First-principles data

## Y2Pd2In (space group Cmmm)
r2SCAN meta-GGA results
magnetic moment per atom: 0.00 μB per atom

## tetragonal YScV2O8 (space group I-4m2, No. 119)
r2SCAN meta-GGA results
magnetic moment per atom: 0.00 μB per atom

## rhombohedral ThZrN2 (space group R-3m, No. 166)
r²SCAN+rVV10 results
magnetic moment per atom: 0.00 μB per atom

## orthorhombic NaLiTl (space group Cmcm, No. 63)
r2SCAN meta-GGA results
magnetic moment per atom: 0.00 μB per atom

## hexagonal La2Ni2I (space group P63/mmc, No. 194)
DFT (PBEsol) results
magnetic moment per atom: 0.00 μB per atom

## orthorhombic CaCoSi2 (space group Cmcm, No. 63)
DFT (PBEsol) results
magnetic moment per atom: 0.00 μB per atom

## rhombohedral SrGaH5 (space group R32, No. 155)
r2SCAN meta-GGA results
magnetic moment per atom: 0.00 μB per atom

## rhombohedral CrGeTe3 (space group R-3, No. 148)
r²SCAN+rVV10 results
magnetic moment per atom: 0.60 μB per atom
measured: saturation moment per atom 0.6 μB (layered van der Waals honeycomb, single crystal, 2 K, isothermal magnetization)

## hexagonal CsCaSb (space group P63/mmc, No. 194)
r²SCAN+rVV10 results
magnetic moment per atom: 0.00 μB per atom

## cubic ScRu2Al (space group Fm-3m, No. 225)
r2SCAN meta-GGA results
magnetic moment per atom: 0.00 μB per atom

## monoclinic Cs2UO2I4 (space group C2/m, No. 12)
r2SCAN meta-GGA results
magnetic moment per atom: 0.00 μB per atom

## cubic Ge2P (space group F-43m, No. 216)
r2SCAN meta-GGA results
magnetic moment per atom: 0.00 μB per atom